Computed values

1. CdIr2Sn2 (P-3m1), +1% biaxial strain in the (0001) plane: CHGNet 0.3.0 (machine-learned potential) volume 20 Å³ per atom
2. AlHf₄N₄ (#87), under 16 GPa pressure: MACE-MPA-0 (machine-learned potential) volume 12 Å³ per atom
3. Li₃TaO₄ (#12): r2SCAN+D3(BJ)-ATM volume 9 Å³ per atom; vs expt.: Li3TaO4 (C2/c): volume 9.39 Å³/atom (diffraction)
4. Ga6AlN7 (I-4m2): DFT (PBEsol) volume 11 Å³ per atom